DFT results

Measurements on SrCo2As2 (I4/mmm) find a = 3.955 Å (single crystal, single-crystal XRD). Calculations on SrCo2As2 (I4/mmm) with DFT (PBEsol) yield an a of 3.910 angstrom, a unit-cell parameter c of 11.48 angstrom, a mass density of 6.723 g/cm^3 and a mean NN distance of 2.488 angstrom.
With DFT (PBEsol), we obtain for a sheet of CdSnS3 an a of 3.791 angstrom, a mean NN distance of 2.544 angstrom, a geometric thickness (center to center of the outermost atoms) of 6.174 angstrom, a minimum distance from Sn to its nearest neighbors of 2.601 angstrom and a distance from tin to the furthest atom in its first coordination sphere of 2.660 angstrom.
Calculations on Nb2CoC2 (P4/mbm) with DFT (PBE) yield an a of 5.747 angstrom and a unit-cell parameter c of 3.242 angstrom.
With PBE+D3(BJ), we obtain for InGaSSe (P3m1) (+3% biaxial strain in the (0001) plane) an a of 3.932 angstrom, a unit-cell parameter c of 15.63 angstrom, a mass density of 4.689 g/cm^3, a mean NN distance of 2.530 angstrom, a minimum distance from Se to its nearest neighbors of 2.526 angstrom and a distance from selenium to the furthest atom in its first coordination sphere of 2.634 angstrom.
Calculations on SrPbTi2O6 (P4/mmm) (-1% uniaxial strain along [001]) with DFT (PBE) yield an a of 3.962 angstrom, a unit-cell parameter c of 7.831 angstrom, a mass density of 6.571 g/cm^3, a mean NN distance of 2.129 angstrom, a minimum distance from Pb to its nearest neighbors of 2.802 angstrom and a distance from lead to the furthest atom in its first coordination sphere of 2.814 angstrom.
With DFT (PBE), we obtain for Sc2InGaN4 (I4/mmm) (+3% biaxial strain in the (001) plane) an a of 4.653 angstrom, a unit-cell parameter c of 8.814 angstrom, a mass density of 5.750 g/cm^3, a mean NN distance of 2.171 angstrom, a minimum distance from N to its nearest neighbors of 2.075 angstrom and a distance from nitrogen to the furthest atom in its first coordination sphere of 2.332 angstrom.
Calculations on WMoSe4 (P-6m2) (+0.75% biaxial strain in the (0001) plane) with PBE+D3(BJ) yield an a of 3.301 angstrom, a unit-cell parameter c of 12.70 angstrom, a mass density of 8.251 g/cm^3, a mean NN distance of 2.534 angstrom, a minimum distance from W to its nearest neighbors of 2.538 angstrom and a distance from tungsten to the furthest atom in its first coordination sphere of 2.538 angstrom.
With DFT (PBEsol), we obtain for AgAlAs2P2 (C2) (at 1.5 GPa) an a of 10.14 angstrom, a b lattice parameter of 4.289 angstrom, a unit-cell parameter c of 7.053 angstrom, a mass density of 4.836 g/cm^3, a mean NN distance of 2.361 angstrom and a minimum distance from Al to its nearest neighbors of 2.390 angstrom.
Calculations on Mn3SnN (R-3m) with DFT (PBE) yield an a of 5.563 angstrom, a unit-cell parameter c of 7.081 angstrom, a mass density of 7.809 g/cm^3, a mean NN distance of 2.151 angstrom, a minimum distance from N to its nearest neighbors of 1.993 angstrom and a distance from nitrogen to the furthest atom in its first coordination sphere of 1.993 angstrom.
Calculations on a sheet of CdHgBr4 (+1.6% uniaxial strain in its plane, at right angles to a shortest lattice vector) with DFT (PBE) yield an a of 4.067 angstrom, a b lattice parameter of 7.226 angstrom, a mean NN distance of 2.829 angstrom, a geometric thickness (center to center of the outermost atoms) of 3.147 angstrom, a minimum distance from Br to its nearest neighbors of 2.814 angstrom and a distance from bromine to the furthest atom in its first coordination sphere of 2.927 angstrom.
With DFT (PBEsol), we obtain for zinc germanium nitride (R3m) (at 10 GPa) an a of 3.126 angstrom, a unit-cell parameter c of 15.48 angstrom, a mass density of 6.313 g/cm^3 and a mean NN distance of 1.846 angstrom.
Measurements on SrZrO3 (Pm-3m) find a = 4.154 Å (cubic perovskite, high-temperature phase, stable above 1360 K) and a density of 5.48 g/cm³ (cubic, theoretical density). Calculations on cubic strontium zirconate with DFT (PBE) yield an a of 4.165 angstrom, a mass density of 5.214 g/cm^3, a mean NN distance of 2.255 angstrom, a minimum distance from Sr to its nearest neighbors of 2.945 angstrom and a distance from strontium to the furthest atom in its first coordination sphere of 2.945 angstrom.
Calculations on Ti2PdAu (Pmm2) (+0.75% uniaxial strain along [001]) with DFT (PBEsol) yield an a of 2.755 angstrom, a b lattice parameter of 4.606 angstrom, a unit-cell parameter c of 4.938 angstrom, a mass density of 10.58 g/cm^3, a mean NN distance of 2.754 angstrom and a minimum distance from Pd to its nearest neighbors of 2.753 angstrom.
Calculations on Ti7NiSi8 (Pm) (-1.5% biaxial strain in the (001) plane) with DFT (PBEsol) yield an a of 6.225 angstrom, a b lattice parameter of 3.575 angstrom, a unit-cell parameter c of 10.06 angstrom, a mass density of 4.589 g/cm^3, a mean NN distance of 2.432 angstrom and a minimum distance from Ni to its nearest neighbors of 2.268 angstrom.
When unstrained BPO4 (high-cristobalite type, I-4) is measured, a = 4.334 Å and the density is 2.76 g/cm³ (flotation). Calculations on cristobalite-type boron phosphate (+1.5% biaxial strain in the (001) plane) with r2SCAN meta-GGA yield an a of 4.420 angstrom, a unit-cell parameter c of 6.606 angstrom, a mass density of 2.722 g/cm^3, a mean NN distance of 1.475 angstrom, a minimum distance from B to its nearest neighbors of 1.465 angstrom and a distance from boron to the furthest atom in its first coordination sphere of 1.465 angstrom.
Experiment gives HfO2 (tetragonal, P42/nmc) at ambient pressure a density of 10.01 g/cm³ (theoretical density). Calculations on hafnium oxide (P4_2/nmc) (at 5 GPa) with DFT (PBE) yield an a of 3.565 angstrom, a unit-cell parameter c of 5.159 angstrom, a mass density of 10.66 g/cm^3, a mean NN distance of 2.062 angstrom, a minimum distance from O to its nearest neighbors of 2.062 angstrom and a distance from oxygen to the furthest atom in its first coordination sphere of 2.062 angstrom.